Simulation summary

* PdNiGe2 in Pmn21, -0.5% uniaxial strain along [001]: PBE density of states within about 0.2 eV of the Fermi energy 0.326 states/eV per atom, strain energy per atom 0.103 meV per atom, uniaxial stress σ (positive in tension) -0.492 GPa
* YPtSb (yttrium platinum antimonide) in F4̄3m, No. 216: r²SCAN (remark: without LO-TO splitting) ω_max(Γ) 184 cm⁻¹
* FeB-type HfSi in Pnma: SevenNet-0 (machine-learned potential) volume per atom 17.2 Å3/atom [measured: volume = 16.97 Å³/atom (diffraction)]
* anatase TiO2 in I41/amd, +2.4% uniaxial strain along [001]: rev-vdW-DF2 strain energy per atom 1.862 meV per atom, uniaxial stress σ (positive in tension) 2.079 GPa
* PtNi2TeO6 in R3, -2.4% uniaxial strain along [11-20], other dimensions held: MACE-MPA-0 (machine-learned potential) strain energy per atom 5.144 meV per atom, uniaxial stress σ (positive in tension) -5.923 GPa
* HgGa₂S₄ (mercury gallium sulfide) in P4̄2m, No. 111: PBE electron effective mass 0.16 mₑ
* Eu₃GaO in Pm3̄m, No. 221, -1.5% uniaxial strain along [111]: PBE volume per atom 24.1 Å3/atom
* L21 MnFe₂Al, +2.4% uniaxial strain along [110]: LDA (remark: not the ground state) average Fermi velocity 1.062 10⁵ m/s, largest local magnetic moment (spin contribution) 2.050 Bohr magnetons